Calculations on CaLa3Pt2Si2 (Pm, No. 6) with PET-OMAD-S (machine-learned potential) yield a cell volume per atom of 24.7 Å3/atom.
With r²SCAN, we obtain for MgNi6As3P (P-6m2) a cell volume per atom of 12.9 Å3/atom.
With PBEsol, we obtain for BaSr2Mg (P4mm, No. 99) a cell volume per atom of 45.7 Å3/atom.
Calculations on SrNiRuGe2 (F222, No. 22) with HSEsol yield a cell volume per atom of 17.8 Å3/atom.
Calculations on Ti2Cr2CN3 (R-3m, No. 166) with MACE-MPA-0 (machine-learned potential) yield a cell volume per atom of 8.9 Å3/atom.
Calculations on AgZn2GaO4 (I222, No. 23) with MACE-MPA-0 (machine-learned potential) yield a cell volume per atom of 13.2 Å3/atom.
Calculations on stannite Cu2CdGeS4 with PBEsol yield a cell volume per atom of 19.5 Å3/atom. Experimentally, Cu2CdGeS4 (Pmn21) has a volume of 19.85 Å³/atom (diffraction).
Calculations on La3RhSe2 (I4/mmm) with r²SCAN yield a cell volume per atom of 28.2 Å3/atom.
With PET-OMat-S (machine-learned potential), we obtain for TiV2Mo (F-43m, No. 216) a cell volume per atom of 14.7 Å3/atom.
Calculations on Sr2AcYO4I2 (Amm2) with MACE-MPA-0+D3(BJ) (machine-learned potential) yield a cell volume per atom of 23.7 Å3/atom.
With HISS+SOC, we obtain for CsAlBiH (P3m1, No. 156) a cell volume per atom of 30.0 Å3/atom.
With r²SCAN, we obtain for Ti2NbIn (P4/mmm, No. 123) a cell volume per atom of 18.3 Å3/atom.
Calculations on Hf2Ge (I4/mcm, No. 140) with PBEsol yield a cell volume per atom of 18.7 Å3/atom.
With PBEsol, we obtain for FeCo4Pd4Pt (Pmm2, No. 25) a cell volume per atom of 12.8 Å3/atom.
With SevenNet-0 (machine-learned potential), we obtain for Hf10NiPd (C2/m, No. 12) (remark: doubtful: it relaxed to a cell whose proportions differ from the given one's by over 8%) a cell volume per atom of 20.7 Å3/atom.
With r2SCAN+D3(BJ)-ATM, we obtain for MgCu2 (P63/mmc, No. 194) a cell volume per atom of 13.8 Å3/atom. In experiments on MgCu2 (Fd-3m), the volume is 14.42 Å³/atom (diffraction).
Calculations on ordered HfSi0.5Ge0.5O4 (I-4m2, No. 119) with optB88-vdW yield a cell volume per atom of 11.5 Å3/atom.
With r2SCAN0, we obtain for Cs2PtIClBr2 (Pm, No. 6) a cell volume per atom of 42.5 Å3/atom.
With HSE06+D3, we obtain for V2CdBr6 (C2/m, No. 12) (remark: not the ground state) a cell volume per atom of 27.8 Å3/atom.
With rev-vdW-DF2, we obtain for W2SnTe2S2Se2 (P1) a cell volume per atom of 24.3 Å3/atom.
Calculations on HfV (Pm-3m) with r²SCAN yield a cell volume per atom of 18.7 Å3/atom.
Calculations on MgTiIrAl (F-43m, No. 216) with PBEsol yield a cell volume per atom of 14.8 Å3/atom.
With r²SCAN, we obtain for Ni2CuIn2 (P3m1) a cell volume per atom of 15.8 Å3/atom.
With r2SCAN+rVV10, we obtain for CrSb3SeS7 (R3m, No. 160) a cell volume per atom of 22.7 Å3/atom.